## trigonal B2GaNP2 (P3m1)
HISS results
calculated bandgap energy: 2.38 eV

## δ-GaSe (P63mc), +1.2% [1-100] uniaxial strain
r2SCAN+D3(BJ) results
energy difference ΔE with respect to the unstrained lattice: 0.963 meV/atom
σ (uniaxial, tension positive): 1.093 GPa

## triclinic C20H8I2Mn2O8S2 (P-1)
r2SCAN meta-GGA results
remark: doubtful: it includes the strain energy of another functional's geometry
formation energy: -0.35 eV atom⁻¹

## orthorhombic Fe2MnNi4 (Imm2)
PET-OMat-S (machine-learned potential) results
K_0: 140 GPa

## monoclinic Co2Lu2Mg3Y2 (Pm)
HSE06 hybrid DFT results
N(E) within ~0.4 eV of E_F: 0.579 states/eV per atom

## Rh2O3(II)-type Fe2O3 (Pbcn)
SevenNet-0 (machine-learned potential) results
average volume per atom: 10.3 Å^3/atom
experimental value: Fe2O3 (R-3c): volume = 10.09 Å³/atom (diffraction)

## tetragonal AuFe4Hf5 (P4/mmm)
r2SCAN meta-GGA results
formation energy: -0.18 eV atom⁻¹

## PtV2SnS8 (P2/m)
DFT-LDA results
magnetic moment per atom: 0.15 μB per atom

## monoclinic GeLi2PbS3Se (Cc)
HSE06 hybrid DFT results
formation energy: -0.87 eV atom⁻¹

## trigonal C2N3Ta2W3 (P3m1)
r2SCAN meta-GGA results
formation energy: -0.60 eV atom⁻¹

## orthorhombic Al2GeMn (Cmcm), spin-unpolarized
PBEsol+SOC results
total energy relative to the ferromagnetically initialized calculation: 2.79 meV per Mn atom

## trigonal Ag2InNi2Pd (P3m1), constrained to the PdNi2Cu2In lattice
WC results
N(E) within ~0.2 eV of E_F: 0.517 states/eV per atom

## rhombohedral Cu4Pt3 (R3m), biaxially strained by -1% in the (0001) plane
HSE06 hybrid DFT results
calculated bandgap energy: 0.00 eV

## Sc4RuAu2Ga (R-3m)
r2SCAN meta-GGA results
average volume per atom: 18.5 Å^3/atom

## trigonal As2Au2BaPb (P-3m1)
PET-OMat-S (machine-learned potential) results
K_0: 56 GPa

## orthorhombic Al4NiRu3 (Cmmm)
r2SCAN meta-GGA results
average volume per atom: 12.9 Å^3/atom

## tetragonal CuHf2IrTi2 (P4/mmm)
r2SCAN+SOC results
formation energy: -0.44 eV atom⁻¹

## orthorhombic GaSe3Y (Pnma)
MACE-MPA-0+D3(BJ) (machine-learned potential) results
lowest zone-center optical phonon frequency (negative if imaginary): -45.78 1/cm

## trigonal Cd2MgSe2Te (P3m1)
HSE06 hybrid DFT results
calculated bandgap energy: 1.63 eV

## B20-type GeMn, tetrahedral spin order
AM05 results
N(E) within ~0.2 eV of E_F: 1.006 states/eV per atom
highest spin moment of any atom: 1.018 μ_B
experimental value: GeMn (B20, P213): ordered moment = 1.81 μB (for Mn, neutron powder diffraction)

## tetragonal AgAu8 (I4/mmm), -0.5% [110] uniaxial strain
GGA-PBEsol results
N(E) within ~0.2 eV of E_F: 0.255 states/eV per atom

## tetragonal AlInLuZr (P4mm)
r2SCAN+SOC results
average volume per atom: 21.6 Å^3/atom

## cubic AlLaO3 (Pm-3m), biaxially strained by +1% in the (001) plane
GGA-PBEsol results
average volume per atom: 10.8 Å^3/atom
experimental value: unstrained AlLaO3 (Pm-3m): volume = 11.08 Å³/atom (diffraction)

## trigonal STl2 (P-3m1)
r2SCAN meta-GGA results
K_0: 14 GPa

## tetragonal CoFe3Ni4 (P4/mmm)
PET-OMat-S (machine-learned potential) results
K_0: 175 GPa

## orthorhombic Ba4O11Zr4 (Amm2)
GGA-PBEsol results
average volume per atom: 15.4 Å^3/atom

## monoclinic Li2MgS2SiTe2 (C2)
SG4 results
direction-averaged hole mass m_h (harmonic mean): 1.476 m_e

## monoclinic C22H14N2O2S (C2/c), biaxially strained by +1.6% in the (100) plane
rVV10 results
energy difference ΔE with respect to the unstrained lattice: 0.347 meV/atom
average in-plane normal stress (+ tensile, − compressive): 0.276 GPa

## cubic ordered MnRu2Sb0.25As0.75 (Pm-3m)
GGA-PBEsol results
cell parameter a: 6.012 Å
crystallographic density D_x: 10.51 g/cc
average nearest-neighbor distance: 2.573 Å
shortest bond length from Ru to its first coordination sphere: 2.543 Å
longest Ru bond length in the first coordination shell: 3.075 Å

## rhombohedral MnO3Zr (R3c), biaxially strained by +0.75% in the (0001) plane
r2SCAN meta-GGA results
out-of-plane strain ε_⊥ for the (0001) orientation: -0.753 %

## CrFe2Rh (I4/mmm)
DFT-LDA results
remark: doubtful
N(E) within ~0.2 eV of E_F: 1.331 states/eV per atom
average Fermi velocity: 2.524 10⁵ m/s
spin polarization near the Fermi level: 0.25 %
highest spin moment of any atom: 1.497 μ_B

## orthorhombic GeLi2S4Zn (Ama2)
BEEF-vdW results
m_e*: 0.33 m_e